1. CsCl-type MnPd: SCAN density of states N(E) averaged over approximately E_F ± 0.4 eV 0.484 states/eV per atom
2. B20 MnSi: LDA (VWN) computed band gap 0.00 eV [measured: band gap 0 eV (a metal, no gap)]
3. HfSiC2 (R3m, No. 160), +1% uniaxial strain along [1-100]: DFT (PBE) cell length a 3.333 Å, lattice constant c 16.76 Å, ρ 7.171 g/cc, average nearest-neighbour interatomic distance 1.976 Å, distance from hafnium to the closest atom in its first coordination shell 2.109 Å, d_max from Hf to its first coordination shell 2.223 Å
4. BaFeV3O10 (P-1): PBE+U cell length a 6.254 Å, cell length b 7.427 Å, lattice constant c 9.615 Å
5. PbHg3Se2Te2 (R3m): DFT (PBE) ρ 9.030 g/cc, average nearest-neighbour interatomic distance 2.994 Å, cell length a 4.295 Å, lattice constant c 42.20 Å, ⟨d_NN⟩ (Hg site, 6-fold coordination) 3.012 Å
6. Al2PAs (P-4m2, No. 115), +3% shear strain between [100] and [001]: PET-OMAD-S (machine-learned potential) strain energy 3.151 meV per atom, shear component of the stress tensor 1.538 GPa
7. Mo2Cr (P-3m1): DFT (PBEsol) formation energy 0.43 eV atom⁻¹
8. cubic BAs: DFT (PBEsol) volume per atom 13.6 Å3/atom [measured: volume 13.63 Å³/atom (diffraction)]
9. BiSbGa2Te6, freestanding sheet, +6% biaxial strain in its plane: DFT-LDA CBM effective mass 0.20 m_0
10. In2PAs (P-4m2), +1.5% biaxial strain in the (001) plane: DFT (PBE) (remark: without LO-TO splitting) maximum zone-center phonon frequency (no LO-TO splitting) 275 cm-1
11. La2Ni8ZnGa intermetallic (P-6m2, No. 187): MACE-MPA-0 (machine-learned potential) elastic stiffness coefficient c44 51.20 GPa, Poisson's ratio (Hill) 0.316, longitudinal wave speed c_L in a polycrystal 4.819 km/s, transverse acoustic velocity v_T in polycrystalline form 2.502 km/s, θ_D from elastic constants 338.1 K
12. M'-YTaO4 (P2/c), -2.25% biaxial strain in the (001) plane, other dimensions held: HSE06@PBE computed smallest direct gap 6.413 eV [measured: unstrained YTaO4 (C2/c): band gap 5.0 eV (transmittance)]
13. Ga4TeSe3 (P3m1, No. 156), -0.5% uniaxial strain along [0001]: PBE+D3(BJ) m_h* (harmonic average over directions) 0.131 m_0
14. Ti4CN3 (C2/m), -1.2% biaxial strain in the (001) plane: DFT-LDA computed band gap 0.00 eV
15. Sn2GeSi7 (R3m, No. 160), -1.5% biaxial strain in the (0001) plane: r2SCAN meta-GGA cell length a 3.960 Å, lattice constant c 49.71 Å, ρ 3.740 g/cc, average nearest-neighbour interatomic distance 2.389 Å, distance from germanium to the closest atom in its first coordination shell 2.416 Å, d_max from Ge to its first coordination shell 2.640 Å
16. hafnium zirconium oxide (HfZrO4) (I41/a, No. 88): rev-vdW-DF2 computed band gap 4.25 eV
17. Cd2SSe (P63mc, No. 186): DFT (PBE) lowest ω_opt(Γ) (< 0 if imaginary) 25.97 cm-1
18. lithium zirconium tungsten oxide (Li2ZrWO6) (R3, No. 146): DFT-LDA (remark: doubtful: it includes the strain energy of another functional's geometry) formation energy -2.90 eV atom⁻¹
19. SnSe2 (P-3m1), on the lattice of PtSe2: LDA (VWN) density of states N(E) averaged over approximately E_F ± 0.2 eV 0.336 states/eV per atom
20. WMoO6 (Pmm2): PET-MAD-S 1.6 (machine-learned potential) volume per atom 14.1 Å3/atom
21. TiSSe, sheet, +2% biaxial strain in its plane: DFT (PBEsol) density of states N(E) averaged over approximately E_F ± 0.2 eV 0.215 states/eV per atom, strain energy 4.640 meV per atom, average in-plane stress (tensile positive) 1.533 N/m
22. GaAlAsP (Cm, No. 8), +3% uniaxial strain along [100], other dimensions held: HSE06@PBE computed band gap 2.06 eV
23. Zn3HgTe4 (P63mc): DFT (PBEsol) K_0 48 GPa
24. silver indium aluminum selenide (Ag2InAlSe4) (Ama2, No. 40): MACE-MPA-0 (machine-learned potential) formation energy -0.50 eV atom⁻¹
25. sodium cobalt oxide (NaCoO2) (P-3m1, No. 164): vdW-DF-cx (remark: doubtful: it includes the strain energy of another functional's geometry) formation energy -1.46 eV atom⁻¹
26. NbSSe (P-6m2, No. 187): MACE-MPA-0 (machine-learned potential) (remark: doubtful: it includes the strain energy of another functional's geometry) formation energy -0.92 eV atom⁻¹
27. Co3NiTi2 intermetallic (Amm2, No. 38): SevenNet-l3i5 (machine-learned potential) (remark: doubtful: it relaxed to a cell whose proportions differ from the given one's by over 8%) formation energy -0.37 eV atom⁻¹
28. galena (PbS) (Fm-3m), +0.75% biaxial strain in the (001) plane: optB86b-vdW (remark: without LO-TO splitting) maximum zone-center phonon frequency (no LO-TO splitting) 74 cm-1 [measured: unstrained PbS (Fm-3m): highest zone-centre phonon 65 cm⁻¹ (at 300 K)]
29. indium aluminum nitride (InAl3N4) (P3m1, No. 156), at 4 GPa: GW (G0W0@PBE) computed band gap 2.66 eV
30. InAlB2N4 (R3m): DFT-LDA CBM effective mass 0.45 m_0
31. hafnium tantalum tungsten nitride (Hf3Ta2WN6) (P-6, No. 174), +1.2% uniaxial strain along [1-100]: DFT (PBE) cell length a 5.319 Å, lattice constant c 5.913 Å, ρ 13.46 g/cc, average nearest-neighbour interatomic distance 2.140 Å, distance from tantalum to the closest atom in its first coordination shell 2.179 Å, d_max from Ta to its first coordination shell 2.203 Å
32. PbCaFeTaO6 (F-43m, No. 216): PET-OMat-S (machine-learned potential) volume per atom 12.4 Å3/atom